Simulation summary

| compound | symmetry | system | theory | remark | result | experimental value |
|---|---|---|---|---|---|---|
| monoclinic Re2BiO6 | C2/c | - | DFT (r2SCAN) | - | width of the hyperbolic range of photon energy 0.25 eV; chroma C* 11; lightness L* 53; redness a* 11; yellowness b* 0.0; least plasma energy over polarisations 0.75 eV | - |
| Cr2GaC MAX phase | P63/mmc | - | DFT-LDA | - | shear modulus 137 GPa; Young's modulus 339 GPa | - |
| orthorhombic CrMgB4 | Pbam | - | DFT (PBEsol) | - | shear modulus 148 GPa; Young's modulus 354 GPa | - |
| monoclinic MnNaSi2O6 | C2/c | - | r2SCAN+U | - | volume 10.6 Å³ per atom | volume 10.60 Å³/atom (diffraction) |
| orthorhombic Fe5Dy2B4 | Fmmm | - | r2SCAN+DMFT at 600 K with a fixed double counting | - | resistivity's change with a tenth of the assumed scattering rate 28 %; paramagnet's power factor at 600 K by DMFT 0.0 μW/(cm K²); paramagnet's electronic thermal conductivity at 600 K by DMFT 11.9 W/(m K) | - |
| tetragonal Nb2Ba3O7 | I4/mmm | - | r2SCAN with the coupling to phonons | - | Sommerfeld coefficient γ in r2SCAN, with any correction for spin-orbit coupling 7.59 mJ/(mol K²) | - |
| MnPd7 | Fm-3m | - | r2SCAN+rVV10 | - | largest atomic moment 4.26 μB; magnetisation 0.67 T; size of the spin polarisation at Fermi level 65 %; lead of parallel spins over the best other order 43 meV per magnetic atom | - |
| Ca6TiO8 | Fm-3m | - | Slack's formula on r2SCAN's elastic constants | - | lattice thermal conductivity at 300 K by Slack's formula 18.15 W/(m K) | - |
| tetragonal NiCoLaAs2 | I-4m2 | - | DFT (r2SCAN) | - | volume 17.6 Å³ per atom | - |
| antiperovskite AlLa3N | Pm-3m | - | DFT (r2SCAN) | - | ratio of the second-greatest to the greatest of the three principal plasma energies 1; share of sunlight that a flat surface absorbs 45 %; transmittance of daylight through a film 10 nm thick 32 %; plasmonic quality −ε1/ε2 at 633 nm 0.48; reflectance at 633 nm 63 %; contrast of the reflectance between polarisations at 633 nm 0 points | - |
| CuIn3P2S2 | P-4m2 | - | Boltzmann equation in r2SCAN | - | share of the lattice thermal conductivity that is tunnelling between modes at 300 K by the Boltzmann equation in r2SCAN 1.21 %; ratio of the lattice thermal conductivity in r2SCAN at 300 K in the best direction to that in the worst 1.28; lattice thermal conductivity in r2SCAN at 300 K in the worst direction 6.40 W/(m K); mean width of the phonons, as a share of their frequency, in r2SCAN at 300 K 1.7 %; mean lattice thermal conductivity at 300 K by the Boltzmann equation in r2SCAN 7.60 W/(m K) | - |
| tetragonal Ta5Sb4 | I4/m | (120) face | DFT (r2SCAN) | perhaps lowered by a distortion | surface energy 0.98 J/m² | - |